Computed values

With LDA, we obtain for rutile HfO₂ a hole mass (harmonic mean over directions) of 1.892 m_e. Calculations on Mn₂SiMoO₇ (Cm) with PBEsol yield a density of 4.268 g/cm³, a mean distance to the nearest neighbour of 1.764 Å, a lattice constant a of 6.405 Å, a lattice constant b of 8.609 Å, a lattice constant c of 4.985 Å and a β of the conventional cell of 101.7 °. With PBE, we obtain for ordered Cd₀.₅Hg₀.₅Se (P4̄m2) (biaxial ε∥ = +0.5%, (001) plane) a volume of 30.3 Å³ per atom. Calculations on RbCdSb (P4/nmm) (+2.4% (001) biaxial strain, out-of-plane dimension fixed) with r2SCAN yield a mean in-plane stress, positive in tension of 1.240 GPa. Calculations on gupeiite (Fe₃Si) with PBE yield a volume of 11.0 Å³ per atom. Measurements on it find a volume of 11.34 Å³/atom (diffraction). Calculations on wurtzite LiI with PBE yield an energy of formation of -1.51 eV per atom. In experiments on LiI (Fm-3m), the formation enthalpy is -64.8 kcal/mol, or -1.41 eV/atom (single crystal, 298 K). Calculations on TiRuO4 (P-421m) (+1% biaxial strain in the (100) plane) with PBEsol yield a density of states within about 0.4 eV of the Fermi level of 0.506 states/eV per atom, an energy relative to the unstrained cell of 1.441 meV/atom and a mean in-plane stress, positive in tension of 2.254 GPa. With PBE, we obtain for GeSi₄C₄Sn (R3m) (biaxial ε∥ = +0.8%, (0001) plane) a strain normal to the (0001) plane of -0.287 %. Calculations on RuCo₂NiSi₈ (Cmmm) (biaxial ε∥ = +2%, (001) plane) with PBEsol yield a computed band gap of 0.00 eV. Calculations on ordered In₀.₅Ga₀.₅N (P3m1) with PBE+D3(BJ) yield an energy of formation of -0.22 eV per atom. Calculations on Ta₆V₃Co₃C₂ (Imm2) with PBE yield a net moment of 0.03 μB per atom. With PBEsol, we obtain for greenockite (CdS) a shear modulus (Hill average) of 17.33 GPa, a Young's modulus (Hill average) of 47.51 GPa, an elastic constant C11 of 85.77 GPa, an elastic constant C12 of 52.38 GPa and an elastic constant C13 of 45.06 GPa. Measurements on it find a shear modulus of 15 GPa (hexagonal, polycrystal, 293 K), a Young's modulus of 42 GPa (hexagonal, polycrystal, 293 K), a C11 of 84.32 GPa (quoted from Bolef et al.), a C12 of 52.1 GPa (hexagonal (6mm), single crystal) and a C13 of 51 GPa. With PBE, we obtain for BeCd2S2Se (P3m1) (remark: without LO-TO splitting) a top optical phonon of 576 cm⁻¹. With GW (G0W0@LDA), we obtain for InAlPSb (Pmm2) (-2% uniaxial strain along [001]) a computed smallest direct gap of 0.595 eV. With PBEsol, we obtain for CaCu₂SnSe₄ (I4̄) a lattice constant a of 5.817 Å, a lattice constant c of 12.00 Å, a density of 4.923 g/cm³ and a mean distance to the nearest neighbour of 2.481 Å. Calculations on PbSiCSn (Pmm2) with PBE yield an energy of formation of 0.39 eV per atom. Calculations on CaH₁₂O₆Br₂ (P321) (under uniaxial strain of +1% in the [0001] direction) with PBEsol (remark: without LO-TO splitting) yield a top optical phonon of 3514 cm⁻¹. With PBEsol, we obtain for Si3C2Ge (Imm2) a volume of 13.0 Å³ per atom. Calculations on Sb₂PI (P3m1) (pressure: 6 GPa) with r2SCAN+D3(BJ) yield a lattice constant a of 3.836 Å, a lattice constant c of 23.81 Å, a density of 6.592 g/cm³, a mean distance to the nearest neighbour of 2.826 Å, a shortest distance from Sb to its first shell of neighbours of 2.610 Å and a longest distance from Sb to its first shell of neighbours of 3.214 Å. Calculations on Li₂Ni₃SbO₈ (R3̄m) (+4.5% (0001) biaxial strain, out-of-plane dimension fixed) with PBEsol yield a net moment of 0.21 μB per atom. Calculations on SrTiO3 (Pm-3m) (on the lattice of SrSnO3) with PBE yield a computed smallest direct gap of 2.054 eV. As measured, unstrained SrTiO3 (cubic perovskite, Pm-3m) has a smallest direct gap of 3.77 eV (single crystal, 300 K, spectroscopic ellipsometry). Calculations on Ge₂N₂O (Cmc2₁) with PBEsol (remark: doubtful: it includes the strain energy of another functional's geometry) yield an energy of formation of -0.60 eV per atom. With LAK, we obtain for ZrCd (P4/nmm) an energy of formation of -0.09 eV per atom. With PBE, we obtain for CuZn2ScSe4 (I-42m) (-2% biaxial strain in the (001) plane) a volume of 23.8 Å³ per atom.